Simulation summary

BaAl2Te4 (P4/nbm) by DFT-PBE => average volume per atom 36.3 Å³/atom; vs measured: volume 34.77 Å³/atom (diffraction)
H6 Sc2 Zr1 (I4/mmm) by DFT-r2SCAN => average volume per atom 9.0 Å³/atom
Co1 F6 Rb3 (C2/m) by r2SCAN+U => average volume per atom 18.5 Å³/atom
Ba1 Bi3 Cl1 O5 (Cm) by r2SCAN+rVV10 => average volume per atom 18.8 Å³/atom
As1 N1 V3 (Cmcm), spin polarisation off by DFT-r2SCAN => average volume per atom 11.8 Å³/atom
As1 Ce1 S1 (P4/nmm) by DFT-r2SCAN => average volume per atom 22.5 Å³/atom
Ag3 Te2 Tl1 (Pmmn) by DFT-PBE => average volume per atom 27.1 Å³/atom
Br1 Nb1 Se1 (P-1), spin polarisation off by DFT-r2SCAN => average volume per atom 25.5 Å³/atom
Bi1 Ga1 O3 (R3c) by r2SCAN+rVV10 => average volume per atom 12.0 Å³/atom
Li1 O3 P1 (C2221) by DFT-HSE06 => average volume per atom 12.2 Å³/atom; vs measured: Li1 O3 P1 (P21/c): volume 11.91 Å³/atom (diffraction)
Bi2 K2 Se6 Sn1 (P-31m) by r2SCAN+rVV10 => average volume per atom 30.7 Å³/atom
Cs1 F2 O2 Ta1 (P-62m) by r2SCAN+rVV10 => average volume per atom 17.5 Å³/atom
I2 N8 Rb4 (Amm2) by r2SCAN+rVV10 => average volume per atom 24.0 Å³/atom
In1 Li1 (P63/mmc) by DFT-r2SCAN => average volume per atom 20.5 Å³/atom; vs measured: In1 Li1 (Fd-3m): volume 19.53 Å³/atom (diffraction)
Cd2 Cs3 F13 Tl2 (I4/mmm) by DFT-r2SCAN => average volume per atom 16.8 Å³/atom
ZnBe2N2 (P42/nmc) by DFT-HSE06 => average volume per atom 8.4 Å³/atom
Ca1 Mg9 O10 (Cmmm) by DFT-r2SCAN => average volume per atom 9.8 Å³/atom
GeCl4 (I-43m) by r2SCAN+D4 => average volume per atom 34.5 Å³/atom; vs measured: GeCl4 (P21/c): volume 29.76 Å³/atom (193 K, diffraction)
Ba2 Ge1 O6 Tc1 (Cmmm) by r2SCAN+rVV10 => average volume per atom 12.5 Å³/atom
Cd1 O6 Te1 Ti1 (P312) by DFT-r2SCAN => average volume per atom 12.3 Å³/atom
B2 Cl1 H5 (P21/m) by r2SCAN+D4 => average volume per atom 11.6 Å³/atom
LiCaNiF6 (C2/c) by DFT-r2SCAN => average volume per atom 11.9 Å³/atom
Br6 Ca2 Sr1 (Pbcn) by r2SCAN+rVV10 => average volume per atom 33.4 Å³/atom
As3 Be2 Cs1 Mn2 (Pmma) by r2SCAN+rVV10 => average volume per atom 20.9 Å³/atom